Calculated properties

Task: estimate the r²SCAN result for BaSb2O6 (P-31m) (+1.2% isotropic strain within the (0001) plane).
Answer: lowest zone-centre optic mode frequency (negative when imaginary) 91.19 1/cm

Q: What does LDA give for ordered Mg0.2Zn0.8S (I-4m2)?
A: The B_0 is 80 GPa.

Q: What does HSE06 give for Cs2SnGeI6 (P4/m)?
A: The calculated minimum direct band gap is 1.004 eV.
Experiment gives Cs2SnGeI6 (alloy, R3m) a band gap of 1.5 eV (film, optical absorption).

Q: What does PBEsol0 give for 3C-SiC (-1.5% isotropic strain within the (110) plane)?
A: The calculated minimum direct band gap is 6.286 eV.
Experimentally, unstrained SiC (cubic, F-43m) has a smallest direct gap of 6.0 eV (300 K).

Q: What does PBEsol give for Sc3Co2Ge3 (Cmcm) (+1% isotropic strain within the (001) plane)?
A: The near-Fermi-level density of states (DOS, window half-width ≈ 0.4 eV) is 0.678 states/eV per atom, the energy difference ΔE with respect to the unstrained lattice is 2.098 meV atom⁻¹ and the mean in-plane normal stress in the tension-positive convention is 2.197 GPa.

Q: What does MS2 give for ScGaAlN3 (I4mm) (-1% isotropic strain within the (001) plane)?
A: The average volume per atom is 10 Å³/atom.

Q: What does PW91 give for ScRh6C2S2 (Pm) (+2% isotropic strain within the (100) plane)?
A: The calculated E_gap is 0.0 eV.

Q: What does PBE+D3(BJ) give for Li2ClF (P4/mmm) (uniaxial strain ∥ [100]: -1.5%) (remark: doubtful; without LO-TO splitting)?
A: The maximum zone-center phonon frequency (no LO-TO splitting) is 521 1/cm.